Relaxed structures from a DFT study of B on O's site in PbZrO3 (Pbam)

They can include metastable forms and reference structures, such as a clean host or a free molecule. Learned potentials proposed many of the starting structures, and made any amorphous part.

A periodic cell (BO47Pb16Zr16, charge -3), relaxed in HSE06:
80
Lattice="-5.9157 0 8.2202 5.9157 0 8.2202 0 11.8259 0" pbc="T T T"
O 0.283 2.697 1.834
O -0.273 9.118 1.824
B 0.001 5.909 2.072
O -0.002 11.821 2.403
Pb -1.383 4.709 3.784
Pb 1.383 7.104 3.791
Pb 1.136 1.386 4.12
O -1.266 1.715 4.106
O 1.682 4.024 4.112
O -1.674 7.799 4.113
O 1.269 10.102 4.107
Pb -1.133 10.438 4.123
O 2.998 5.862 5.814
O -2.992 5.958 5.811
O 0.001 11.822 5.84
O 0.003 5.912 5.871
O -2.978 0.033 6.052
Zr -1.551 1.495 6.142
Zr 1.555 10.327 6.142
O 2.984 11.787 6.051
Zr 4.341 1.506 6.171
Zr 1.491 4.441 6.204
Zr -1.486 7.379 6.205
Zr -4.336 10.317 6.173
O 3.007 2.959 6.289
O -3.008 8.856 6.288
O 0.142 2.846 6.414
O -2.839 3.027 6.419
O 2.841 8.795 6.426
O -0.139 8.975 6.42
Pb -4.723 1.467 8.108
Pb 1.195 1.585 8.147
Pb 4.726 10.355 8.112
O -1.152 1.137 8.207
O 4.73 1.151 8.216
Pb -1.66 4.392 8.164
O -4.006 4.688 8.219
O 1.623 4.748 8.218
O -1.623 7.07 8.219
O 4.011 7.132 8.22
Pb 1.667 7.433 8.167
Pb -1.19 10.236 8.15
O -4.724 10.675 8.216
O 1.155 10.69 8.207
Pb 4.58 4.742 8.505
Pb -4.576 7.084 8.513
O 0.272 2.758 10.036
O -2.584 3.066 9.971
O 2.596 8.763 9.968
O -0.26 9.057 10.029
O 3.233 3.177 10.174
O -3.224 8.65 10.172
Zr -1.489 1.398 10.258
Zr 4.377 1.486 10.269
Zr -4.317 4.23 10.296
Zr 1.443 4.452 10.278
O -0.002 5.907 10.35
Zr -1.439 7.37 10.28
Zr 4.323 7.591 10.298
Zr -4.373 10.336 10.27
Zr 1.491 10.424 10.259
O 2.954 0.019 10.382
O -2.956 11.808 10.383
O -2.835 5.822 10.695
O 2.836 6.003 10.693
O -0.001 11.822 10.682
O -1.297 1.812 12.325
O 1.3 10.009 12.325
Pb 1.087 1.552 12.388
O 1.303 4.181 12.351
Pb -1.721 4.5 12.391
Pb 1.726 7.325 12.399
O -1.296 7.641 12.352
Pb -1.083 10.277 12.398
O 0.003 11.824 14.046
Zr 1.495 4.443 14.344
Zr -1.492 7.379 14.344
O 0.005 5.914 14.543
O 0.192 2.803 14.606
O -0.19 9.022 14.606

A periodic cell (BO47Pb16Zr16, charge -4, net moment 1 μB), relaxed in HSE06 with forces of up to 0.10 eV/Å left:
80
Lattice="-5.9157 0 8.2202 5.9157 0 8.2202 0 11.8259 0" pbc="T T T"
O 0.172 2.794 1.779
O -0.318 9.153 1.86
B 0.05 5.967 2.146
O 0.095 0.045 2.367
Pb -1.245 4.722 3.853
Pb 1.242 7.178 3.945
Pb 1.143 1.376 4.134
O -1.221 1.701 4.108
O 1.505 4.009 4.138
O -1.476 7.882 4.142
O 1.272 10.091 4.106
Pb -1.156 10.422 4.081
O 0.009 5.939 5.834
O 2.993 5.868 5.848
O -2.993 5.964 5.765
O 0.055 0.04 5.859
O -2.947 0.017 6.03
O 3.023 11.76 6.027
Zr 4.381 7.366 6.148
Zr -1.53 1.509 6.166
Zr 4.343 1.513 6.191
Zr -4.363 4.435 6.163
Zr 1.532 4.423 6.219
Zr -1.532 7.4 6.212
Zr -4.324 10.335 6.187
Zr 1.544 10.346 6.154
O 2.949 2.92 6.344
O -2.889 2.98 6.339
O -2.979 8.882 6.327
O 2.832 8.8 6.4
O 0.088 2.898 6.495
O -0.118 8.978 6.454
Pb 1.64 7.47 8.139
Pb 4.722 10.374 8.148
O -1.192 1.102 8.203
O 4.676 1.14 8.232
Pb -4.729 1.56 8.194
O -4.045 4.659 8.194
O 1.516 4.835 8.249
O -1.499 7.072 8.238
O 4.06 7.198 8.22
Pb -1.187 10.252 8.161
O -4.712 10.617 8.223
O 1.193 10.67 8.211
Pb 1.147 1.592 8.26
Pb -1.573 4.369 8.343
Pb 4.747 4.784 8.615
Pb -4.672 7.042 8.601
O -2.831 2.832 9.859
O -0.015 3.028 9.925
O 2.582 8.744 9.975
O -0.264 9.091 10.068
O 2.873 2.843 10.221
O -3.222 8.623 10.157
Zr -1.501 1.383 10.295
Zr 4.365 1.475 10.279
Zr 1.517 4.427 10.279
Zr -1.486 7.411 10.284
Zr -4.363 10.325 10.271
Zr 1.499 10.43 10.284
Zr -4.245 4.263 10.375
Zr 4.271 7.595 10.359
O -2.861 11.695 10.399
O 3.126 11.666 10.413
O 0.187 0.204 10.513
O -2.665 5.649 10.545
O 0.07 6.008 10.623
O 2.846 5.994 10.78
O -1.273 1.796 12.329
O 1.257 4.074 12.341
O -1.443 7.747 12.345
O 1.281 10.114 12.332
Pb -1.291 4.592 12.386
Pb 1.455 7.204 12.364
Pb 1.165 1.524 12.491
Pb -1.125 10.208 12.523
O 0.019 5.949 14.017
O 0.023 0.03 14.125
O -0.22 9.053 14.513
O 0.16 2.83 14.609

A periodic cell (BO47Pb16Zr16, charge -5), relaxed in HSE06:
80
Lattice="-5.9157 0 8.2202 5.9157 0 8.2202 0 11.8259 0" pbc="T T T"
O 0.197 2.774 1.803
O -0.325 9.155 1.863
B 0.024 5.957 2.109
O 0.087 0.042 2.402
Pb -1.249 4.73 3.824
Pb 1.247 7.175 3.888
O -1.224 1.707 4.117
O 1.489 4.026 4.141
O 1.251 10.081 4.116
Pb -1.145 10.452 4.101
Pb 1.139 1.379 4.16
O -1.432 7.863 4.155
O 0.01 5.935 5.833
O -3.016 5.968 5.81
O 0.046 0.031 5.876
O 3.035 5.844 5.858
O -2.941 0.02 6.043
O 3.01 11.763 6.033
Zr -1.545 1.541 6.172
Zr 4.344 1.5 6.19
Zr 1.534 4.427 6.211
Zr -4.427 4.481 6.173
Zr 4.453 7.287 6.207
Zr -1.544 7.391 6.205
Zr 1.566 10.309 6.156
Zr -4.322 10.353 6.187
O 2.93 2.901 6.331
O -2.942 2.969 6.287
O 2.886 8.797 6.33
O -2.946 8.911 6.332
O 0.077 2.913 6.488
O -0.106 8.967 6.469
Pb -1.176 10.248 8.141
Pb 4.751 10.388 8.101
O -1.221 1.14 8.207
O 4.664 1.157 8.246
Pb -4.739 1.576 8.156
O -3.968 4.577 8.215
O 1.507 4.857 8.244
O -1.461 7.074 8.244
Pb 1.581 7.475 8.175
O -4.688 10.605 8.24
O 1.232 10.628 8.215
Pb 1.135 1.575 8.281
O 3.916 7.262 8.26
Pb -1.542 4.401 8.358
Pb 4.733 4.885 8.524
Pb -4.747 6.927 8.481
O -0.013 3.049 9.927
O -2.805 2.846 9.956
O 2.535 8.719 10.09
O -0.266 9.11 10.083
O 2.841 2.793 10.24
Zr -1.502 1.372 10.307
Zr 4.377 1.477 10.278
Zr 1.542 4.429 10.278
Zr -1.513 7.431 10.288
O -3.141 8.718 10.253
Zr -4.362 10.327 10.274
Zr 1.501 10.446 10.3
O 0.239 0.261 10.427
Zr -4.26 4.261 10.366
Zr 4.271 7.619 10.364
O -2.871 11.714 10.419
O 3.144 11.656 10.427
O -2.664 5.671 10.573
O 0.088 6.014 10.585
O 2.837 5.982 10.829
O -1.225 1.721 12.345
O 1.283 3.986 12.328
Pb -1.308 4.561 12.312
Pb 1.411 7.246 12.293
O 1.241 10.182 12.348
O -1.407 7.761 12.356
Pb 1.207 1.583 12.47
Pb -1.177 10.109 12.539
O 0.023 5.912 13.682
O 0.015 0.016 14.266
O -0.19 9.011 14.534
O 0.132 2.857 14.635

A periodic cell (BO47Pb16Zr16, charge +1, net moment 2 μB), relaxed in HSE06:
80
Lattice="-5.9157 0 8.2202 5.9157 0 8.2202 0 11.8259 0" pbc="T T T"
O -0.181 8.935 1.69
O 0.21 2.812 1.934
Zr 1.415 4.477 2.165
O -0.076 11.754 2.344
B -0.056 6.158 3.211
O -0.865 7.045 3.843
Pb -1.861 4.337 3.95
Pb 1.141 1.53 4.067
O -1.329 1.716 4.105
Pb 1.946 7.527 4.051
O 1.285 10.068 4.095
Pb -1.132 10.488 4.144
O 1.816 3.958 4.15
O -2.913 5.896 5.726
O 2.982 5.929 5.846
O -0.091 11.729 5.842
O -2.98 0.015 5.943
O -3.013 8.745 5.879
O 2.923 0.054 6.035
Zr -4.336 10.352 6.101
Zr 1.568 10.389 6.146
Zr -1.569 1.482 6.167
Zr 4.375 1.477 6.17
Zr 1.455 4.415 6.156
Zr -1.488 7.31 6.207
O 0.196 2.801 6.32
O 0.115 5.965 6.298
O -2.83 3.059 6.449
O 3.176 3.105 6.434
O 2.842 8.786 6.354
O -0.094 8.875 6.421
Pb 1.48 7.318 7.837
Pb -1.157 10.264 8.111
Pb 4.825 10.32 8.12
O -1.202 1.197 8.212
O 4.734 1.248 8.226
Pb -4.722 1.635 8.241
Pb 1.157 1.572 8.22
Pb 4.145 4.353 8.241
O 1.817 4.693 8.206
O 4.22 7.053 8.183
O -1.818 7.205 8.161
O -4.646 10.613 8.167
O 1.166 10.704 8.196
Pb -1.834 4.374 8.327
O -4.246 4.755 8.275
Pb -4.409 7.36 8.563
O -0.203 9.035 9.928
O 0.144 2.866 10.02
O -2.805 3.098 10.056
O 3.155 3.113 10.117
Zr 4.19 7.532 10.09
O 0.024 5.961 10.229
Zr -1.389 7.406 10.229
O -3.185 8.706 10.159
Zr 4.342 1.432 10.266
Zr -1.568 1.461 10.266
Zr 1.396 4.486 10.26
O 2.761 8.835 10.264
Zr -4.397 10.387 10.252
Zr 1.462 10.421 10.256
O -3.021 0.042 10.391
O 2.873 0.057 10.409
O -2.887 5.89 10.537
O -0.06 0.025 10.639
O 2.957 5.92 10.62
Pb 1.111 1.546 12.348
O -1.346 1.85 12.331
O 1.5 4.133 12.316
Pb -1.763 4.398 12.334
O -1.392 7.674 12.292
O 1.155 10.014 12.296
Pb -1.156 10.405 12.35
Pb 1.513 7.406 12.497
O -0.033 11.795 14.045
O 0.095 5.987 14.237
Zr 1.446 4.456 14.389
Zr -1.402 7.377 14.364
O 0.193 2.841 14.586
O -0.105 8.96 14.616

A periodic cell (BO47Pb16Zr16, charge +1), relaxed in HSE06 with forces of up to 0.18 eV/Å left:
80
Lattice="-5.9157 0 8.2202 5.9157 0 8.2202 0 11.8259 0" pbc="T T T"
O -0.136 3.208 1.891
O -0.25 9.178 1.907
O 0.172 0.217 2.347
Pb -1.884 4.298 3.84
Pb 1.739 7.566 3.798
Pb 1.072 1.396 4.129
O -1.291 1.8 4.086
O -1.608 7.76 4.062
O 1.344 10.077 4.086
O 1.3 4.564 4.183
Pb -1.16 10.263 4.198
B 0.123 5.241 4.476
O -2.942 5.876 5.742
O 0.089 5.939 5.66
O 0.102 0.112 5.8
O 3.048 11.763 6.036
Zr 4.394 1.427 6.127
Zr 1.564 10.371 6.141
O -2.824 11.718 6.06
Zr -1.534 1.487 6.171
Zr -4.381 4.416 6.175
Zr -1.517 7.433 6.157
O -3.124 8.713 6.152
O -0.228 9.064 6.21
Zr -4.354 10.34 6.151
O -3.005 2.914 6.287
O 2.977 5.936 6.3
O 3.036 2.947 6.446
Zr 1.685 4.358 6.36
O 2.831 8.796 6.421
O 0.031 3.014 6.5
Pb -4.71 1.35 7.983
O -1.277 7.156 8.144
Pb 1.747 7.397 8.083
O -1.29 1.141 8.212
O 4.754 1.182 8.212
Pb 4.699 4.276 8.21
O -4.555 4.731 8.233
O 4.538 7.334 8.222
Pb 4.658 10.206 8.187
Pb -1.2 10.311 8.191
O -4.687 10.646 8.191
O 1.129 10.57 8.181
Pb 1.212 1.465 8.345
Pb -1.143 4.31 8.28
O 1.244 4.824 8.254
Pb -4.653 7.193 8.704
O 2.852 2.832 9.809
O -0.022 3.001 9.879
O 2.795 8.809 9.901
Zr 4.367 1.442 10.223
O -2.921 2.965 10.166
Zr -4.306 4.322 10.215
Zr -1.418 7.328 10.181
O -3.183 8.716 10.175
O -0.24 9.073 10.189
Zr -4.391 10.427 10.239
Zr 1.526 10.377 10.248
Zr -1.532 1.42 10.288
Zr 1.562 4.399 10.31
O -2.977 5.93 10.335
O 2.99 5.934 10.335
Zr 4.325 7.527 10.29
O 3.062 11.733 10.3
O 0.18 0.201 10.437
O -2.834 11.724 10.411
O -0.074 5.828 10.522
Pb -1.177 10.057 12.246
Pb 1.216 1.373 12.324
O -1.186 1.801 12.331
O 1.049 4.068 12.328
Pb -1.178 4.525 12.324
O -1.602 7.657 12.3
O 1.329 10.187 12.295
Pb 1.65 7.388 12.618
O 0.028 5.962 14.088
O 0.256 0.262 14.209
Zr -1.445 7.382 14.382
O -0.19 9.087 14.385
O -0.047 3.061 14.738

A periodic cell (BO47Pb16Zr16, charge -1), relaxed in HSE06 with forces of up to 0.10 eV/Å left:
80
Lattice="-5.9157 0 8.2202 5.9157 0 8.2202 0 11.8259 0" pbc="T T T"
O 0.168 0.266 1.922
O -0.103 3.9 1.918
B -0.433 5.312 1.924
O -0.005 8.888 1.851
Zr 1.48 10.27 2.059
Pb 1.119 6.932 3.939
Pb 1.413 1.076 4.129
O -1.072 1.671 4.075
Pb -1.434 4.362 4.069
O 1.426 4.51 4.107
O -1.343 7.68 4.122
O 1.235 10.543 4.094
Pb -1.56 9.996 4.213
O -2.968 5.952 5.832
O -2.91 0.023 5.912
O 3 2.933 5.939
O 2.99 8.933 5.859
O 3.037 11.8 5.93
O -2.978 2.918 5.98
O -2.936 8.947 5.966
Zr -1.48 1.427 6.12
Zr 1.528 4.371 6.141
O 3.076 5.837 6.068
O 0.049 5.979 6.113
Zr 4.381 7.345 6.127
Zr 4.41 1.403 6.226
Zr -4.351 4.361 6.207
Zr -1.501 7.313 6.207
Zr 1.463 10.241 6.175
O 0.185 0.163 6.322
O -0.145 9.036 6.298
O 0.01 3.038 6.475
Pb 4.291 4.45 8.1
Pb 1.305 1.151 8.196
O -1.616 1.592 8.197
Pb -1.247 3.998 8.246
O -4.084 4.573 8.218
O 1.748 4.676 8.229
O -1.63 7.599 8.208
O 4.106 7.666 8.192
O 1.8 10.465 8.191
O -4.214 10.621 8.221
Pb -4.529 1.111 8.258
O 4.456 1.625 8.251
Pb -1.487 9.969 8.29
Pb -4.79 6.939 8.423
Pb 4.325 9.972 8.366
Pb 1.4 7.105 8.451
O 0.094 0.026 9.914
O 0.07 2.97 9.967
O -0.082 5.9 9.974
O 0.043 8.886 10.01
Zr -1.44 1.317 10.296
Zr 4.325 1.436 10.296
Zr -4.024 4.37 10.291
Zr 1.48 4.379 10.304
Zr -1.467 7.344 10.297
Zr 4.383 7.274 10.282
Zr 1.477 10.298 10.301
O 2.917 0.133 10.414
O -2.728 2.952 10.41
O -3.038 6.096 10.439
O 2.533 6.309 10.413
O -2.817 9.05 10.408
O 3.095 9.088 10.399
O -2.96 0.046 10.474
O 3.112 3.169 10.464
O -1.106 1.594 12.325
O 1.211 4.673 12.323
O -1.16 7.563 12.317
O 1.237 10.553 12.331
Pb 1.484 7.086 12.461
Pb -1.594 10.043 12.453
Pb 1.427 1.18 12.602
Pb -1.337 4.042 12.587
O -0.069 3.133 14.363
Zr 1.454 10.245 14.403
O 0.242 0.248 14.508
O -0.142 9.054 14.529
O 0.066 6.038 14.633

A periodic cell (BO47Pb16Zr16, charge +4, net moment 1 μB), relaxed in DD-RSH-CAM with forces of up to 0.12 eV/Å left:
80
Lattice="-5.9157 0 8.2202 5.9157 0 8.2202 0 11.8259 0" pbc="T T T"
O 0.21 2.787 2.023
O 0.382 7.983 2.043
O -0.164 11.594 2.165
Pb -1.671 4.315 3.722
O -1.277 1.642 4.108
O 1.691 4.354 4.125
O -1.702 7.409 4.103
O 1.268 10.153 4.106
Pb 1.076 1.587 4.31
Pb -1.112 10.36 4.361
Pb 1.703 7.421 4.665
O -0.023 11.799 5.928
Zr -1.428 7.288 6.142
O -3.198 8.684 6.098
O -2.893 11.748 6.1
Zr -1.578 1.442 6.177
Zr 4.372 1.432 6.151
O 0.196 2.78 6.182
O 3.144 3.083 6.164
Zr 1.419 4.439 6.181
O 0.024 5.914 6.182
O 2.851 5.991 6.247
O -0.229 8.983 6.183
Zr -4.352 10.42 6.177
Zr 1.542 10.435 6.169
O 2.955 11.821 6.165
O -2.849 3.014 6.324
O -2.966 5.868 6.338
O 2.734 8.734 6.284
Pb -4.331 7.317 7.596
Pb -1.85 4.32 7.95
Pb 4.813 10.333 7.901
Pb -4.796 1.721 8.094
Pb 1.846 7.547 8.145
O -1.23 1.541 8.228
O 4.654 1.496 8.229
Pb 1.163 1.755 8.235
O 1.643 4.208 8.242
O -4.259 4.332 8.25
O 4.224 7.44 8.235
O -1.629 7.564 8.234
Pb -1.181 9.946 8.181
O 1.198 10.234 8.236
O -4.689 10.301 8.239
Pb 4.089 4.203 8.321
Zr -1.526 1.43 10.245
O 0.288 2.72 10.248
O 3.226 3.101 10.249
B -4.216 7.651 10.238
O -3.299 8.669 10.247
Zr 1.519 10.446 10.246
O -2.984 0.041 10.336
O 2.798 0.121 10.341
Zr 4.387 1.346 10.281
O -2.676 3.215 10.309
Zr -4.393 4.262 10.277
Zr 1.326 4.515 10.278
O -0.202 5.799 10.277
O 2.939 5.864 10.272
O -3.668 6.387 10.258
Zr -1.437 7.344 10.292
Zr 4.304 7.369 10.27
O 2.822 8.772 10.305
O -0.275 8.953 10.324
Zr -4.384 10.537 10.291
O -0.064 11.78 10.542
Pb 1.187 1.61 12.098
O -1.285 1.75 12.334
O 1.58 4.219 12.291
O -1.775 7.438 12.345
Pb 1.772 7.734 12.274
O 1.267 10.105 12.331
Pb -1.091 10.248 12.258
Pb -1.771 4.123 12.447
Zr 1.429 4.38 14.29
O 0.092 5.956 14.413
Zr -1.407 7.297 14.36
O -0.082 11.712 14.391
O 0.152 2.822 14.51
O -0.174 8.924 14.45

A periodic cell (BO47Pb16Zr16, charge +3), relaxed in DD-RSH-CAM:
80
Lattice="-5.9157 0 8.2202 5.9157 0 8.2202 0 11.8259 0" pbc="T T T"
O -0.139 3.278 2.086
O 0.086 0.154 2.175
O 0.049 8.865 2.305
Pb 1.702 7.657 3.648
Pb -1.66 4.002 3.792
Pb 1.224 1.113 4.021
O -1.368 1.667 4.087
O -1.755 7.752 4.124
Pb -1.181 10.064 4.133
O 1.363 10.545 4.13
O 1.327 4.633 4.17
B 0.389 5.632 4.262
O 0.002 5.971 5.525
O 0.135 0.207 6.14
Zr -1.531 1.401 6.12
Zr 4.407 7.293 6.131
Zr -1.559 7.371 6.098
O -0.185 9.087 6.087
Zr -4.394 10.275 6.119
O -2.979 0.031 6.241
Zr 4.375 1.373 6.164
O 2.986 2.941 6.221
Zr -4.384 4.362 6.167
Zr 1.541 10.281 6.156
O -2.914 3.01 6.343
O -0.075 3.119 6.3
Zr 1.601 4.278 6.273
O 2.974 11.791 6.335
O -2.992 5.982 6.359
O 2.889 5.976 6.37
O -3.02 8.842 6.372
O 2.981 8.895 6.417
Pb -4.574 1.135 7.946
Pb -4.47 7.159 7.873
Pb 4.515 9.988 7.927
Pb -1.35 4.017 7.993
Pb 1.223 1.102 8.103
Pb -1.285 9.955 8.121
O -1.308 1.641 8.237
O 4.663 1.673 8.222
Pb 4.725 4.049 8.202
O 1.248 4.7 8.223
Pb 1.765 7.061 8.208
O -1.257 7.544 8.174
O 1.17 10.543 8.204
O -4.614 10.578 8.199
O -4.674 4.697 8.273
O 4.597 7.501 8.267
O 2.951 8.909 10.075
O 2.881 0.051 10.226
Zr 4.36 1.343 10.216
Zr -4.308 4.358 10.235
Zr 1.464 4.361 10.236
O 2.942 5.994 10.206
Zr -1.441 7.286 10.177
Zr 1.512 10.304 10.235
Zr -4.394 10.39 10.179
O -2.996 0.051 10.347
Zr -1.545 1.397 10.262
O 3 3.03 10.306
O -3.13 6.112 10.329
Zr 4.304 7.492 10.32
O -2.944 8.937 10.321
O -0.151 9.039 10.318
O 0.081 0.163 10.364
O -2.903 3.051 10.372
O -0.084 3.101 10.4
O 0.088 6.033 10.444
Pb -1.297 9.976 12.11
Pb 1.22 1.103 12.203
Pb -1.245 4.005 12.255
O 1.492 4.623 12.345
Pb 1.304 7.004 12.251
O -1.436 7.598 12.324
O 1.359 10.502 12.305
O -1.328 1.664 12.355
O 0.171 6.139 14.337
O 0.15 0.2 14.39
O -0.09 3.153 14.413
O -0.137 9.044 14.437

A periodic cell (BO47Pb16Zr16, charge +2, net moment 1 μB), relaxed in DD-RSH-CAM with forces of up to 0.12 eV/Å left:
80
Lattice="-5.9157 0 8.2202 5.9157 0 8.2202 0 11.8259 0" pbc="T T T"
O -0.191 9.078 1.94
O -0.157 3.254 2.068
O 0.14 0.219 2.178
Zr -1.547 7.436 2.154
Pb -1.734 4.2 3.779
Pb 1.906 7.773 4.021
Pb 1.035 1.293 4.117
O -1.33 1.629 4.076
O 1.343 4.7 4.132
O -1.587 7.832 4.105
O 1.321 10.239 4.087
Pb -1.202 10.119 4.247
B 0.272 5.561 4.282
O 0.05 6.001 5.557
O -2.962 5.941 5.916
O 0.091 0.15 5.956
Zr -1.555 1.429 6.145
Zr 4.36 1.392 6.146
Zr -1.578 7.394 6.128
O 2.994 11.8 6.135
O -2.983 0.011 6.2
O 3.039 2.996 6.16
Zr -4.331 4.393 6.224
O 2.78 8.788 6.225
O -2.984 8.886 6.216
O -0.203 9.101 6.156
Zr -4.386 10.254 6.157
Zr 1.531 10.388 6.177
O -2.966 2.941 6.337
O -0.023 3.092 6.283
Zr 1.622 4.319 6.256
O 2.912 6.002 6.251
Pb -4.613 1.158 7.981
Pb 1.86 7.3 7.985
Pb -1.207 3.99 8.149
O -1.284 1.558 8.222
O 4.694 1.639 8.192
Pb 4.724 4.051 8.223
O 1.3 4.742 8.187
O -1.313 7.521 8.163
O 4.336 7.525 8.213
Pb -1.249 9.983 8.175
Pb 4.637 9.978 8.241
O 1.174 10.518 8.218
O -4.704 10.582 8.185
O -4.629 4.624 8.257
Pb 1.204 1.199 8.45
Pb -4.493 7.184 8.698
O 2.942 2.953 10.131
O -0.071 3.096 10.101
O 2.853 8.794 10.094
Zr 4.353 1.377 10.232
Zr -4.298 4.301 10.239
Zr 1.475 4.399 10.202
O -3.029 5.986 10.18
Zr -1.396 7.276 10.19
O -3.174 8.759 10.205
Zr -4.404 10.413 10.233
O 2.95 11.795 10.153
O 0.17 0.231 10.308
Zr -1.56 1.394 10.295
O -2.95 2.94 10.258
O -0.236 9.094 10.3
Zr 1.523 10.263 10.263
O -2.886 11.756 10.306
O 0.103 6.034 10.442
O 3.079 5.849 10.453
Pb 1.221 1.137 12.343
O -1.21 1.693 12.326
O 1.32 4.476 12.316
O -1.622 7.646 12.3
Pb -1.195 10.031 12.275
O 1.28 10.492 12.316
Pb 1.482 6.932 12.397
Pb -1.093 4.133 12.475
O 0.074 6.025 14.18
O 0.179 0.259 14.33
O -0.093 3.181 14.4
Zr -1.408 7.314 14.376
O -0.202 9.072 14.363

A periodic cell (BO47Pb16Zr16, charge +1), relaxed in DD-RSH-CAM:
80
Lattice="-5.9157 0 8.2202 5.9157 0 8.2202 0 11.8259 0" pbc="T T T"
O -0.201 9.002 1.813
O 0.195 2.879 2.019
Zr 1.411 4.473 2.234
O -0.015 11.795 2.332
B -0.104 6.092 3.323
O -0.978 6.927 3.838
Pb 1.113 1.568 4.148
O -1.325 1.698 4.092
Pb 1.903 7.815 4.1
O 1.327 10.084 4.071
Pb -1.094 10.464 4.066
O 1.956 4.029 4.177
Pb -1.914 4.114 4.212
O -3.005 8.767 5.756
O -0.037 11.759 5.819
O -2.896 5.844 5.917
O -2.938 11.823 5.992
O 2.968 0.031 6.069
Zr 1.419 4.466 6.112
O 2.751 8.758 6.115
Zr -4.312 10.409 6.134
Zr -1.535 1.442 6.196
Zr 4.406 1.44 6.213
O 0.22 2.796 6.155
O -2.784 3.039 6.174
Zr -1.528 7.307 6.209
Zr 1.545 10.46 6.157
O 3.25 3.109 6.317
O 0.079 5.977 6.316
O 2.901 5.973 6.281
O -0.086 8.87 6.274
Pb 1.49 7.403 7.682
O 4.3 7.599 8.138
Pb 4.858 10.137 8.091
O -4.655 10.467 8.148
O -1.22 1.434 8.211
O 4.776 1.416 8.226
O 1.648 4.274 8.19
O -4.285 4.358 8.234
O -1.618 7.512 8.158
Pb -1.122 10.008 8.183
O 1.234 10.419 8.195
Pb -4.719 1.87 8.255
Pb 1.189 1.851 8.294
Pb 4.021 4.344 8.267
Pb -1.887 4.387 8.449
Pb -4.608 7.257 8.776
O 0.173 2.858 10.145
O 3.11 3.024 10.12
O -2.996 5.911 10.132
Zr 4.167 7.538 10.089
O -0.219 9.011 10.115
Zr -1.527 1.416 10.246
O -2.737 3.117 10.193
O -0.064 5.893 10.193
O 3.007 5.869 10.173
Zr -1.433 7.367 10.234
O -3.226 8.708 10.231
Zr -4.378 10.446 10.208
Zr 1.491 10.462 10.236
O -2.964 0.021 10.315
Zr 4.36 1.431 10.257
Zr 1.394 4.535 10.283
O 2.965 11.812 10.339
O -0.016 0.015 10.546
O 2.752 8.814 10.551
O -1.315 1.782 12.335
O 1.597 4.21 12.301
O -1.639 7.532 12.283
O 1.181 10.088 12.299
Pb 1.132 1.637 12.408
Pb -1.692 4.106 12.389
Pb 1.513 7.776 12.434
Pb -1.11 10.402 12.386
O 0.005 11.788 14.07
Zr -1.409 7.324 14.327
O 0.254 2.794 14.423
Zr 1.429 4.521 14.396
O -0.016 5.898 14.357
O -0.135 8.969 14.37

A periodic cell (BO47Pb16Zr16, net moment 1 μB), relaxed in DD-RSH-CAM:
80
Lattice="-5.9157 0 8.2202 5.9157 0 8.2202 0 11.8259 0" pbc="T T T"
O -0.186 8.949 1.685
O 0.201 2.833 1.997
Zr 1.386 4.511 2.227
O -0.051 11.77 2.302
B -0.036 6.13 3.226
O -0.898 7.018 3.831
Pb -1.818 4.307 3.923
Pb 1.12 1.527 4.072
O -1.315 1.712 4.097
Pb 1.926 7.564 4.091
O 1.296 10.106 4.085
O 1.914 3.901 4.157
Pb -1.066 10.436 4.236
O -2.885 5.864 5.848
O 2.99 5.915 5.848
O -3.011 8.765 5.821
O -0.052 11.763 5.85
O -2.938 11.816 5.96
O 2.955 0.043 6.062
Zr 1.459 4.43 6.102
Zr -4.327 10.387 6.136
Zr -1.568 1.477 6.162
Zr 4.382 1.473 6.186
Zr -1.519 7.314 6.182
Zr 1.596 10.38 6.163
O 0.204 2.824 6.271
O 0.153 6.016 6.294
O 2.842 8.79 6.273
O -0.124 8.938 6.291
O -2.839 3.023 6.412
O 3.177 3.098 6.431
Pb 1.333 7.194 7.913
O -1.563 7.383 8.143
Pb -1.126 10.124 8.127
Pb 4.87 10.262 8.126
O -1.19 1.281 8.207
O 4.736 1.353 8.229
Pb 1.122 1.641 8.213
O 1.781 4.676 8.177
O 4.28 7.181 8.192
O -4.646 10.571 8.164
O 1.178 10.6 8.198
Pb -4.738 1.804 8.26
Pb -1.929 4.316 8.313
Pb 4.094 4.322 8.268
O -4.269 4.565 8.27
Pb -4.685 7.276 8.787
O 0.17 2.864 10.04
O -0.215 9.055 10.015
O -2.776 3.067 10.074
O 3.149 3.094 10.112
Zr 4.149 7.511 10.133
O 0.07 6.011 10.16
Zr -1.424 7.396 10.228
O -3.206 8.692 10.206
Zr -4.379 10.407 10.245
Zr -1.554 1.438 10.26
Zr 4.348 1.401 10.266
Zr 1.384 4.503 10.276
Zr 1.468 10.438 10.252
O -2.982 0.016 10.365
O 2.892 0.04 10.359
O 2.741 8.829 10.39
O -2.867 5.872 10.476
O 2.996 5.861 10.489
O -0.025 0.038 10.619
O -1.32 1.832 12.332
O 1.471 4.183 12.303
Pb -1.748 4.346 12.328
O -1.377 7.654 12.29
O 1.151 10.023 12.312
Pb 1.078 1.607 12.375
Pb -1.131 10.367 12.376
Pb 1.443 7.617 12.511
O -0.004 11.81 14.065
O 0.062 5.98 14.276
Zr 1.437 4.513 14.37
Zr -1.439 7.366 14.376
O 0.199 2.847 14.524
O -0.127 8.984 14.53
